When TlScS2 [P63/mmc] is calculated with HSE06 hybrid DFT, the calculated band gap is 1.44 eV. When it is measured, the band gap is 1.51 eV (optical).

We ran r2SCAN+rVV10 on Na3Ga2Sn2Bi [Cmcm] and found that its volume is 26.0 Å³/atom.

When monoclinic Cs3NiO2(O2)2 [C2/c] is calculated with r2SCAN+U, the volume is 22.7 Å³/atom.

We ran r2SCAN meta-GGA on orthorhombic ScMnAl [Imma] and found that its largest atomic moment is 3.51 μB, its magnetisation is 0.00 T, its size of the spin polarisation at Fermi level is 0.0 % and its lead of parallel spins over the best other order is -41 meV per magnetic atom.

When FeOCl [I41md] is calculated with r2SCAN+U, the net magnetic moment is 0.00 μB/atom.

When tetragonal Li2MnCl5 [I4/m] is calculated with r2SCAN+U+rVV10, the volume is 20.3 Å³/atom.

We ran r2SCAN+rVV10 on tetragonal RbSc2I2F5 [I4/mmm] and found that its bulk modulus is 33 GPa.

We ran r2SCAN meta-GGA on Lu2TiO5 [C2/m] and found that its density is 8.04 g/cm³.